DFT results

In the lab, CaGa2O4 (P21/c) shows a volume of 13.29 Å³/atom (diffraction). Within r²SCAN, calcium gallium oxide (CaGa2O4) (space group P2_1/c, monoclinic) is found to have a volume of 13.2 Å³/atom.
Within r²SCAN, Dy2NiSn6 (space group Fm-3m) is found to have a volume of 24.6 Å³/atom.
In the lab, In2O3 (R-3c) shows a volume of 12.61 Å³/atom (diffraction). corundum-type In2O3 was studied in r²SCAN, where its volume equals 12.8 Å³/atom.
Experiment gives Ga2S3 (Cc) a volume of 21.34 Å³/atom (294 K, diffraction). gallium sulfide (Ga2S3) (space group R3m, rhombohedral) was studied in rev-vdW-DF2, where its volume equals 20.3 Å³/atom.